BaCd3Se4 (No. 194), in the unit cell of BaCa3Se4 | r2SCAN | calculated minimum vertical band gap 0.945 eV
3R-tungsten(IV) selenide (No. 160) | LDA | calculated minimum vertical band gap 1.734 eV; vs expt.: WSe2 (P63/mmc): smallest direct gap 1.62 eV (spectroscopic ellipsometry)
ordered AlAs0.75Sb0.25 (No. 25) | MS1 | calculated minimum vertical band gap 1.324 eV
LiCaYF6 (No. 143) | HISS | calculated minimum vertical band gap 11.62 eV | polycrystalline shear modulus in the Voigt-Reuss-Hill approximation 43.17 GPa | E_VRH 110.7 GPa | elastic constant C11 119.6 GPa | elastic constant C12 54.47 GPa | elastic constant C13 63.35 GPa
B2PAs (No. 122), biaxially strained by +0.8% in the (100) plane | PBE0-1/3 | calculated minimum vertical band gap 3.222 eV
NaLiCdSiS2Se2 (P1) | HSE06 | calculated minimum vertical band gap 3.173 eV
Mg2ZnO3 (No. 187), biaxially strained by -1% in the (0001) plane | evGW@r2SCAN | calculated minimum vertical band gap 5.520 eV
Cd3HgS2Se2 (No. 160) | WC (remark: doubtful: the gap is so narrow that the bands may be crossed or inverted) | calculated minimum vertical band gap 0.100 eV
RbKSe (No. 216) | DD-r2SCANH | calculated minimum vertical band gap 4.125 eV
CaPbHf2O6 (Imm2), +2% biaxial strain in the (100) plane | B1WC | calculated minimum vertical band gap 4.490 eV
ScAlO3 (P21/m), +3% biaxial strain in the (100) plane | LDA | calculated minimum vertical band gap 4.998 eV
MgInAlO4 (R3m), +2% uniaxial strain along [0001] | HSE06 | calculated minimum vertical band gap 4.462 eV
Al2Se2Te (I41md), at 8 GPa | HSE06 | calculated minimum vertical band gap 2.765 eV
PbCdSnS3 (P3m1) | HSE06 | calculated minimum vertical band gap 0.933 eV
ZnTe (F-43m), +3% shear strain between [110] and [001] | HSE06 | calculated minimum vertical band gap 2.122 eV; vs expt.: unstrained ZnTe (F-43m): band gap 2.26 eV
ordered Ge0.625Si0.375 (No. 6), +3.6% (001) biaxial strain, out-of-plane dimension fixed | HSE06 (remark: doubtful) | calculated minimum vertical band gap 0.598 eV
CaGe3S4 (No. 6), biaxially strained by +2.4% in the (010) plane | GW (G0W0@r2SCAN) | calculated minimum vertical band gap 1.198 eV
CuPt-ordered Ga0.5Al0.5As (No. 160), under 0.5 GPa | DD-RSH-CAM | calculated minimum vertical band gap 1.806 eV
MgB2SeS3 (Cm) | LDA | calculated minimum vertical band gap 1.886 eV
RbNa2AuO2 (Pnnm) | LDA+U | calculated minimum vertical band gap 2.260 eV
InGa3PAs3 (No. 160), +3% [1-100] uniaxial strain | r2SCANh | calculated minimum vertical band gap 0.796 eV | ΔE vs. the undeformed cell 7.326 meV/atom | uniaxial stress (tension positive) 3.343 GPa
ordered In0.75Al0.25As (No. 160) | DD-r2SCANH+SOC | calculated minimum vertical band gap 0.783 eV
Fr2K2OBr2 (No. 139) | HSE06 | calculated minimum vertical band gap 2.201 eV
La2TeSeH2 (No. 187) | TASK | calculated minimum vertical band gap 2.639 eV
BeCu2GeTe4 (No. 121) | HSE06 (remark: doubtful) | calculated minimum vertical band gap 0.412 eV
ZrSnO4 (No. 119) | DD-RSH-CAM | calculated minimum vertical band gap 6.763 eV
SnSi7 (Amm2), +2.25% uniaxial strain along [001] | HSE06 | calculated minimum vertical band gap 0.975 eV
Ag2B2SeTe3 (No. 5), biaxially strained by +1.5% in the (001) plane | PBEsol | calculated minimum vertical band gap 0.963 eV
BiInS3 (No. 11), +1.6% (010) biaxial strain, out-of-plane dimension fixed | DD-RSH-CAM | calculated minimum vertical band gap 2.407 eV; vs expt.: BiInS3 (Pnma): band gap 1.3 eV (film, 500 nm, optical absorption)
Zn2GeSiN4 (No. 121) | HSE06 | calculated minimum vertical band gap 3.290 eV | harmonic average of the effective mass of holes over crystal directions 1.219 m₀
calcium dioxide (No. 71) | HSEsol | calculated minimum vertical band gap 4.457 eV
BaSr2Sb2 (P-3m1) | HSE06 (remark: doubtful: two programs disagree under PBEsol) | calculated minimum vertical band gap 2.115 eV